fully quasi-harmonic phonons in HSE06+D3 (with r2SCAN's k-mesh correction) gives Mg5SeS4 (R3m, no. 160) a HSE06 fully quasi-harmonic mean linear CTE at 300 K of 14.7 ppm/°C. fully quasi-harmonic phonons in HSE06 (with r2SCAN's k-mesh correction) gives chalcopyrite lithium gallium ditelluride (I-42d, no. 122) a HSE06 fully quasi-harmonic mean linear CTE at 300 K of 12.9 ppm/°C. Experiment gives it a linear thermal expansion coefficient of 9.8 10⁻⁶/K (chalcopyrite, 303 to 563 K, variable-temperature powder XRD).